shandite Co₃Sn₂S₂ by HSEsol → magnetization M 0.4 Bohr magnetons per atom [experiment: saturation moment per atom 0.12 μB (shandite, single crystal, 5 K, VSM hysteresis loop with fit)]
Ba₃NiTa₂O₉ (#164) by revPBE+D3 (remark: in its own antiferromagnetic order) → magnetization M 0.0 Bohr magnetons per atom
C15 YFe2 (Fd-3m) by optB86b-vdW → magnetization M 1.0 Bohr magnetons per atom [experiment: saturation moment per atom 1 μB (10 K, saturation magnetisation)]
gamma′-Fe₄N by PBE+U → magnetization M 1.1 Bohr magnetons per atom [experiment: saturation moment per atom 1.78 μB]